First-principles data

crystal; space group; system; method; remark; result; experiment
ordered W₀.₅Mo₀.₅STe; Cm, monoclinic; -; PET-MAD-S 1.6+D3(BJ) (machine-learned potential); -; "shear modulus (Hill average) 37.98 GPa; Young's modulus (Hill average) 91.47 GPa; Poisson's ratio (Hill average) 0.204"; -
2H-MoS2; P63/mmc; neutral S vacancy, under +0.75% of biaxial strain in the (0001) plane, 24-atom cell, Mo-rich; r²SCAN+rVV10; -; formation energy 1.8 eV; -
Hg3 Se1 Te2; I4̄m2, tetragonal; -; r2SCAN; -; "lattice constant a 4.576 Å; lattice constant c 19.23 Å; density 7.718 g/cm³; mean distance to the nearest neighbour 2.775 Å; shortest distance between two atoms 2.719 Å"; -
La2Pd2Pt2Ga3Al3; P-3m1; -; PBEsol; -; "density of states within about 0.4 eV of the Fermi level 0.425 states/eV per atom; energy of mixing from La2Pd4Ga3Al3 and La2Pt4Ga3Al3 in the P6/mmm structure -4.917 meV/atom"; -
Au1 Mn1 Sn1; F4̄3m, cubic; neutral point defect Va_Au, periodic cell with 24 atoms; r2SCAN; -; "density of states within about 0.4 eV of the Fermi level 0.329 states/eV per atom; spin polarisation near the Fermi level 14.34 %; largest spin moment on one atom 4.255 μB"; -
antiperovskite Sr₃PbO; Pm3̄m, cubic; -; PBEsol; -; volume 27 Å³ per atom; volume = 27.32 Å³/atom (diffraction)
In2GeSiO7; Cm; neutral O interstitial, 33-atom cell, from the pure elements; MACE-MPA-0 (machine-learned potential); -; formation energy 1.6 eV; -
β-Sn(110); I4₁/amd, tetragonal; slab thickness = 10.5 Å; PBE; doubtful; density of states within about 0.2 eV of the Fermi level 0.550 states/eV per atom; -
N1 Ta1; -; film with its surfaces parallel to the (112̄0) planes, film thickness ~9 Å; PBE; -; "lattice constant a 2.898 Å; lattice constant b 5.109 Å; mean distance to the nearest neighbour 2.162 Å; height between the outermost atoms 7.209 Å"; -
Al2 C3 Hf5; R3̄m, rhombohedral; -; revPBE; -; density of states within about 0.4 eV of the Fermi level 0.286 states/eV per atom; -
ordered LiTa₀.₅Nb₀.₅O₃(112̄0); R3̄, rhombohedral; slab thickness = 5.2 Å; PBEsol; doubtful: the cells may differ in a second way, such as a distortion that only some of them made, so their differences needn't come from the stated change; ionization potential 6.5 eV; -
Hf2Au3In3; P-4m2; -; PET-MAD-S 1.6 (machine-learned potential); -; volume 20 Å³ per atom; -